Compound & Symmetry & Theory & Result & measured \\
\hline
SnSr$_{2}$TeSe$_{5}$ & #36 & r2SCAN+rVV10 & formation energy -1.1 eV/atom & - \\
SrTi$_{3}$B$_{4}$O$_{12}$ & #5 & r2SCAN+U & electron density of states mass 30 m_e; effective density of conduction states at 300 K 4.1e+21 per cm³; distance to the next conduction band of its spin 0.00 eV; hole mass 35 m_e; hole density of states mass 19 m_e; effective density of valence states at 300 K 2.1e+21 per cm³ & - \\
nickel hafnium selenide (Ni$_{2}$HfSe$_{3}$) & #11 & r2SCAN+rVV10 & nearest neighbours (Ni–Se) 2.37 Å; nearest neighbours (Hf–Se) 2.56 Å & - \\
strontium titanium niobium oxide (SrTi$_{2}$Nb$_{2}$O$_{6}$) & #123 & r2SCAN+U & interband ε2 (0.5 eV) 11; interband ε2 (0.75 eV) 12; interband ε2 (1 eV) 10; interband ε2 (1.25 eV) 8.9; interband ε2 (1.5 eV) 7.2; interband ε2 (2 eV) 12 & - \\
Rb4La3PuSe8 & R-3m & r2SCAN+rVV10 & formation energy -2.0 eV/atom & - \\
CsRuAs$_{2}$O$_{8}$ & #147 & DFT-r2SCAN & formation energy -1.4 eV/atom & - \\
barium magnesium ruthenium oxide (BaMgRu$_{2}$O$_{8}$) & #147 & DFT-r2SCAN & nearest neighbours (Ru–O) 1.77 Å; nearest neighbours (Mg–O) 2.05 Å; nearest neighbours (Ba–O) 2.88 Å & - \\
Na5U2Cl12 & P-1 & r2SCAN+U & electrons per atom (filled shells, U 6d) 1.9; electrons per atom (filled shells, U 5f) 2.8; band centre from the Fermi level (filled shells, U 5f) -1.21 eV; electrons per atom (filled shells, Cl 3p) 5.5; band centre from the Fermi level (filled shells, Cl 3p) -3.60 eV & - \\
rubidium sodium manganese iodide (RbNa$_{2}$MnI$_{6}$) & #1 & r2SCAN+U+rVV10 & states at the Fermi level per eV per atom of its element (Mn 3d) 0.020; states at the Fermi level per eV per atom of its element (I 5p) 0.082 & - \\
α-zinc orthovanadate & - & DFT-r2SCAN & r2SCAN gap without the coupling 3.06 eV & band gap 2.96 eV (powder, UV-vis absorption edge with integrating sphere) \\
LuOCl & R-3m & r2SCAN+rVV10 & electron effective mass 1.40 m_e & - \\
Sr$_{5}$Ge$_{2}$Si & #140 & DFT-r2SCAN & sunlight absorbed by an opaque piece 59 %; daylight through a 10 nm film 25 %; width of hyperbolic range 0.00 eV; mean interband ε2 from 800 to 2500 nm 6.9 & - \\
Sc-Ir-Cu compound Sc$_{6}$Ir$_{5}$Cu & #65 & DFT-r2SCAN & mean Bader charge (Sc) 1.61 e; mean Bader charge (Ir) -1.78 e; mean Bader charge (Cu) -0.80 e & - \\
Ti4FeIr & P4/mmm & DFT-r2SCAN & volume 15 Å³/atom & - \\
BaBiTeO6 & P312 & DFT-r2SCAN & magnetic moment 0.1 μB/atom & - \\
Ti-Mo-Mn compound Ti$_{3}$MoMn & #63 & DFT-r2SCAN & electrons per atom (filled shells, Ti 3d) 2.9; band centre from the Fermi level (filled shells, Ti 3d) -1.45 eV; electrons per atom (filled shells, Mo 4d) 5.6; band centre from the Fermi level (filled shells, Mo 4d) -1.76 eV; electrons per atom (filled shells, Mn 3d) 5.6; band centre from the Fermi level (filled shells, Mn 3d) -2.97 eV & - \\